a (11-20)-oriented B2NP surface (P3m1, no. 156) (7.2 Å film) was studied in DFT-HSE06, where its E_vac − E_VBM equals 5.31 eV.
Within BLYP, a (100)-oriented ordered TiSi0.5Ge0.5 surface (Pmn2_1, no. 31) (9.2 Å film) is found to have a surface energy γ of 1.17 J m⁻².
An isolated sheet of GaS (gallium monosulfide) (R3m, no. 160) (2 layers) was studied in DFT-r2SCAN, where its E_vac − E_CBM equals 3.85 eV.
Within DFT (LDA), the (100) surface of WMo (Cmmm) (6.3 Å film) is found to have a D(E) averaged from about 0.2 eV below to about 0.2 eV above E_F of 1.231 states/eV per atom.
Within DFT-r2SCAN, As_Te (site 2 of 4) in MgCd4STe4 (Cm, no. 8) (1 in 20) is found to have a lattice constant a of 14.95 angstrom, a unit-cell edge length b of 4.500 angstrom, a c of 11.05 angstrom, an average nearest-neighbor distance at the 4-coordinate dopant site of 2.587 angstrom and an atomic volume change ΔΩ/Ω_0 of -0.960 %.
Neutral H_i in AlBN2 (Pmc2_1, no. 26) (64-atom cell, from the pure elements) was studied in r2SCAN+D3(BJ), where its ΔE_f equals 3.37 eV.
Within SevenNet-0+D3(BJ) (machine-learned potential), an isolated sheet of ordered W0.5Mo0.5Se2 (Pmma, no. 51) (2 layers) is found to have an energy of cleavage of 0.56 J m⁻².
Within PBE+D3(BJ), neutral V_Bi (5-fold site) in Bi2SO5 (Aem2, no. 39) (32-atom cell, from the pure elements) (remark: doubtful) is found to have a ΔE_f of 6.43 eV.
In the lab, AgGaS2 (I-42d) shows a = 5.74, c = 10.26 Å (powder XRD) and a density of 4.72 g/cm³ (chalcopyrite, X-ray). Within DFT-PBEsol, chalcopyrite AgGaS2 (I-42d) is found to have a lattice constant a of 5.650 angstrom, a c of 10.49 angstrom, a mass per unit volume of 4.795 g/cm^3, an average nearest-neighbor distance of 2.340 angstrom and a smallest interatomic separation of 2.287 angstrom.
An isolated sheet of CdCl2-type cobaltous chloride (5 layers) was studied in DFT (LDA), where its net magnetic moment μ equals 1.00 Bohr magnetons per atom.
Experiment gives SiC (F-43m) a band gap of 2.4 eV (3C, zincblende, 298 K). Within PBEsol+D3, 3C-carborundum is found to have a computed largest energy gap near the Fermi level of 1.265 eV and a computed highest occupied to lowest unoccupied eigenvalue gap of 1.265 eV.
Within DFT (LDA), InGaSb2 (P3m1) is found to have a lattice constant a of 4.435 angstrom and a c of 21.68 angstrom.
Within SevenNet-l3i5 (machine-learned potential), a (110)-oriented rock salt aluminium nitride surface (15.7 Å film) is found to have a surface energy γ of 3.01 J m⁻².
Within DFT-r2SCAN, a (001)-oriented film of TaC (tantalum(IV) carbide) (about 11 Å thick) is found to have a workfunction of 3.55 eV.
Experiment gives HfZn2 (Fd-3m) a = 7.32 Å (experimental value quoted from Drašner and Blažina). Within DFT-r2SCAN, C15 HfZn2 is found to have a lattice constant a of 7.280 angstrom.
The (11-20) surface of YScAlN3 (P3m1) (9.5 Å film) was studied in DFT-r2SCAN, where its E_vac − E_CBM equals 1.92 eV.